Calculated properties

| Crystal | Symmetry | System | Theory | Remark | Static dielectric constant ε_0 | measured |
|---|---|---|---|---|---|---|
| Mg6S2Se3Te | P3m1 | - | LDA | - | 7.4 | - |
| NaAgFBr | R3m, No. 160 | - | PBEsol | doubtful | 11.4 | - |
| lanthanum scandate | P3m1, No. 156 | - | PW91 | - | 25.4 | LaScO3 (Pnma): static permittivity 30 (298 K) |
| NaCl | P63/mmc | started as P-62m | PBE | - | 7.0 | NaCl (Fm-3m): static permittivity 5.62 (static) |
| LiNiO6Br | P312, No. 149 | constrained to the LiNiO6I lattice | PBE | doubtful | 30.4 | - |
| omeiite (OsAs2) | - | - | PBE | doubtful | 34.6 | - |
| WMoTe4 | Cm, No. 8 | at p = 1 GPa | PBE+D3(BJ) | doubtful | 19.2 | - |
| Ga2Al2P3As | Amm2 | -1.2% uniaxial strain along [010] | PBE | - | 12.1 | - |
| 2H-aluminum nitride | - | biaxially strained by -0.8% in the (10-10) plane | r²SCAN+D3(BJ) | - | 8.0 | unstrained AlN (2H, P63mc): static permittivity 8.5 |
| MgZnAl4O8 | F-43m, No. 216 | - | PBE | - | 8.9 | - |
| ScYO3 | P3m1, No. 156 | - | PBEsol | - | 21.7 | ScYO3 (amorphous): static permittivity 17 (film) |
| hexagonal germanium dioxide | - | - | LDA | - | 6.5 | GeO2 (P42/mnm): static permittivity 14.5 (single crystal, in the basal plane, infrared reflectance) |
| BaSrO2 | R-3m, No. 166 | - | PBEsol+D3(BJ) | - | 31.9 | - |
| InSc2AlN4 | P-4m2, No. 115 | biaxially strained by +0.75% in the (001) plane | PBEsol | - | 12.1 | - |
| tin dioxide | P3121, No. 152 | - | PBEsol | - | 8.4 | SnO2 (cassiterite, P42/mnm): static permittivity 14 (natural mineral grains) |
| silicon carbide | P3m1, No. 156 | biaxially strained by -0.75% in the (0001) plane | PBE | - | 10.4 | unstrained SiC (6H, P63mc): static permittivity 9.66 |
| Ca2F3Cl | R3m, No. 160 | - | PBEsol | - | 7.4 | - |
| K4Br3Cl | Im-3m, No. 229 | - | PBEsol | - | 10.6 | - |
| α-gallium nitride | - | - | PBEsol | - | 10.4 | static permittivity 9 (300 K) |
| Ba3BPO3 | P63/mmc, No. 194 | - | PBEsol | - | 16.1 | - |
| AlBN2 | P3m1, No. 156 | at p = 5 GPa | PBE | - | 9.6 | - |
| Sc2O3 | R-3c | at 6 GPa | PBEsol | - | 18.5 | Sc2O3 (phase not stated) at ambient pressure: static permittivity 14 (single crystal, 298 K, 50 Hz to 50 kHz) |
| Hf3SnO8 | P-43m, No. 215 | - | PBEsol | - | 34.3 | Hf3SnO8 (alloy, Pbcn): static permittivity 13 (dielectric measurement) |
| sodium bismuth titanate | R3, No. 146 | -0.8% [0001] uniaxial strain | r²SCAN | - | 82.9 | unstrained Bi0.5Na0.5TiO3 (alloy, R3c): static permittivity 302.6 (ceramic, at 1 kHz) |